Computed values

According to PBEsol, the (010) surface plane of MoRuNi (P21/m, no. 11) (6.3 Å film) has a work function of 4.94 eV.
At the r2SCAN level, the (010) surface plane of Ag2SbS3 (Imm2, no. 44) (11.8 Å film) (remark: doubtful: the cell's symmetry or starting geometry may have kept it from a lower structure) shows a density of states within about 0.2 eV of the Fermi level of 0.200 states/eV per atom.
According to PBEsol, the point defect Nb_Al⁰ (next to 4 Al, 2 Nb and 6 Ti) in Ti2NbCo2Al3 (Pmm2, no. 25) (32-atom cell, from the pure elements) has a defect formation energy of 0.64 eV.
At the optB88-vdW level, the (101) surface plane of Ca5PdAg4 (P4/mmm, no. 123) (7.1 Å film) (remark: doubtful: it includes the strain energy of another functional's geometry) shows a surface energy of 0.84 J/m².
At the r2SCAN+rVV10 level, Co2PtNi2 (I4/mmm) shows a net moment of 1.11 μB per atom.
According to HSE06, a (110) film of TaPd2Zn (about 8 Å thick, with Rh for the outermost Pd) has a density of states within about 0.2 eV of the Fermi level of 0.492 states/eV per atom.
At the r2SCAN+D3(BJ) level, the (10-11) surface plane of Ti2N (P-31m, no. 162) (9.7 Å film) shows a calculated band gap of 0.00 eV.
At the r2SCAN level, the point defect Rh_In⁰ in Ir3RhIn4 (I4/mmm, no. 139) (32-atom cell) shows a mean outward shift of the defect site's first shell of neighbours of -0.023 Å and a largest shift of a host atom of 0.101 Å.
According to r2SCAN, the (001) surface plane of PdAu2Sn2 (C2/c, no. 15) (9.8 Å film) has a work function of 4.53 eV.
At the r2SCAN level, the (10-10) surface plane of La3PdSn3Ge2 (P-62m, no. 189) (19.8 Å film) shows a mean distance to the nearest neighbour of 2.920 Å, a distance between the film's outermost nuclei of 18.70 Å and a shortest distance between two atoms of 2.701 Å.
At the N12 level, the point defect Ga_Au (5-fold site) in Sr2Au3Zn4Al (C222, no. 21) (1 in 9) shows a density of states within about 0.4 eV of the Fermi level of 0.439 states/eV per atom.
At the r2SCAN+rVV10 level, the point defect Pt_Ti (6-fold site) in epsilon-TiO (1 in 18) shows a density of states within about 0.4 eV of the Fermi level of 0.235 states/eV per atom.
According to HSE06+D3(BJ), ordered MoReS2.5Te0.5Se (Pm, no. 6) has a volume of 17.7 Å³ per atom.
At the HSE06 level, InGa2As2Sb (P1, no. 1) shows a calculated band gap of 0.63 eV.
Measurements on InNbO4 (P2/c) find a volume of 11.96 Å³/atom (diffraction). According to PBEsol, InNbO4 (P2/c, no. 13) has a volume of 12.0 Å³ per atom.
At the PBEsol level, MnAsSe (P21/c, no. 14) shows an energy of formation of -0.35 eV per atom.
According to optB88-vdW, Sc4Al3N7 (Cm, no. 8) has a calculated widest gap near the Fermi level of 0.631 eV and a calculated gap between filled and empty levels of 0.631 eV.
According to SOGGA, Ca substituting for Mg in MgLa2MnO6 (R-3) (1 in 4) (remark: doubtful: it includes the strain energy of another functional's geometry) has a substitution energy of 0.62 eV.
At the r2SCAN+D3(BJ)-ATM level, Pt2PTe3 (P-3m1, no. 164) shows an energy of formation of -0.34 eV per atom.
According to HSE06, the (10-10) surface plane of Y2ZrZn3 (P-3m1, no. 164) (8.4 Å film) (remark: doubtful: it includes the strain energy of another functional's geometry) has a surface energy of 1.34 J/m².
At the PBEsol level, the point defect Si_i⁰ in ZrNi5Si (P4/mmm, no. 123) (28-atom cell, from the pure elements) shows a defect formation energy of -0.75 eV.
According to PBEsol, the (100) surface of IrCo7Ni2 (C2/m) (6.2 Å film) has a net moment of 1.40 μB per atom.
According to PBEsol, the (100) surface of Cd2SeTe (P4/nmm) (6.2 Å film) has a work function of 4.87 eV.
According to vdW-DF-C09, the (100) surface plane of LuB2C (Pbam, no. 55) (13.3 Å film) has a work function of 3.16 eV.
At the PBEsol level, the point defect In_Zn in Rh2Zn (I4/mmm, no. 139) (1 in 9) shows a lattice constant a of 2.723 Å, a lattice constant c of 11.04 Å, a mean distance from the doped site to its 12 nearest neighbours of 2.723 Å and a change in volume per atom of 1.771 %.
According to SevenNet-l3i5 (machine-learned potential), the point defect Ta_Pd in L12 FePd3 (1 in 24) has a substitution energy of -0.72 eV.
According to HSE06, In3GaAl2As2P4 (Cm, no. 8) has a calculated band gap of 1.96 eV.
At the PET-OMat-S (machine-learned potential) level, Ba4Mg5Y (P4/mmm, no. 123) shows an elastic constant C44 of 18.37 GPa and a Poisson's ratio (Hill average) of 0.223.
At the r2SCAN level, Sc5PtAu4 (P4/mmm, no. 123) shows a density of states within about 0.2 eV of the Fermi level of 0.601 states/eV per atom.
At the r2SCAN level, a (100) film of MgAg2Cu (about 10 Å thick ({110} on the underlying tetragonal axes), with Pd for the outermost Ag) (remark: doubtful) shows a density of states within about 0.2 eV of the Fermi level of 0.290 states/eV per atom.
At the r2SCAN+D4 level, the (100) surface plane of Mg2ZnS2Se (Cmc21, no. 36) (11.9 Å film) shows an ionization potential of 6.20 eV.
According to PBEsol, La substituting for Ce in CeIr2Sn2 (Cmme) (1 in 6) has a lattice constant a of 6.216 Å, a lattice constant b of 6.223 Å, a lattice constant c of 10.88 Å, a mean distance from the doped site to its 16 nearest neighbours of 3.438 Å and a change in volume per atom of 0.428 %.